Calculated properties

Hg4SSe3 [Pmm2]; DFT-r2SCAN; lattice parameter along the a axis: 4.315 Å; unit-cell edge length b: 8.650 Å; c lattice constant: 6.138 Å
Ti3Mo5 intermetallic [C2/m, #12]; DFT-r2SCAN; lattice parameter along the a axis: 9.316 Å; unit-cell edge length b: 4.523 Å; c lattice constant: 6.365 Å; mass density: 8.227 g/cm3; average nearest-neighbor distance ⟨dNN⟩: 2.676 Å; β (conventional cell): 110.3 degrees
beta-Y2Si2O7 [C2/m]; DFT-HSE06; lattice parameter along the a axis: 6.863 Å; unit-cell edge length b: 8.997 Å; c lattice constant: 4.737 Å; β (conventional cell): 101.9 degrees [lab value: a = 6.873, b = 8.97, c = 4.718 Å (298 K, on the paper's own axes)]
β-Sr2SiO4 [P21/c], Be substituting for Si, 1 in 4; DFT-HSE06; lattice parameter along the a axis: 5.684 Å; unit-cell edge length b: 7.137 Å; c lattice constant: 10.83 Å; mean dopant–neighbour distance over the 4 closest atoms: 1.610 Å; per-atom volume change ΔV/V0: -0.638 %
lanthanum gold gallium silicide (La2Au4GaSi3) [P-4m2, #115], Ge atom occupying a Si lattice site (Ge_Si) (4-fold site), 1 in 12; DFT-r2SCAN; lattice parameter along the a axis: 4.387 Å; c lattice constant: 10.39 Å; mean dopant–neighbour distance over the 4 closest atoms: 2.655 Å; per-atom volume change ΔV/V0: 0.397 %
lanthanum platinum aluminum silicide (LaPt2AlSi) [P4/nmm, #129]; DFT-r2SCAN; lattice parameter along the a axis: 4.293 Å; c lattice constant: 10.23 Å
NaH3N2C2O3 [Cm, #8]; DFT-PBEsol; lattice parameter along the a axis: 9.962 Å; unit-cell edge length b: 12.88 Å; c lattice constant: 7.470 Å
titanium cobalt silicide (TiCoSi) [P-62m, #189], Mn atom occupying a Ti lattice site (Mn_Ti), 16.7% Mn; DFT-PBEsol; lattice parameter along the a axis: 5.950 Å; c lattice constant: 3.638 Å; mean dopant–neighbour distance over the 15 closest atoms: 2.756 Å; per-atom volume change ΔV/V0: -1.803 %